Computed values

zircon-type ScPO4 (I41/amd), (110) surface, 7.0 Å film / RPBE / calculated VBM–CBM gap: 4.11 eV [lab value: bulk ScPO4 (I41/amd): band gap 7.2 eV]
Ga2AsBi (R3m), Te substituting for As, 1 in 13 / PBE+D3(BJ) / density of states within about 0.4 eV of the Fermi energy: 0.121 states/eV per atom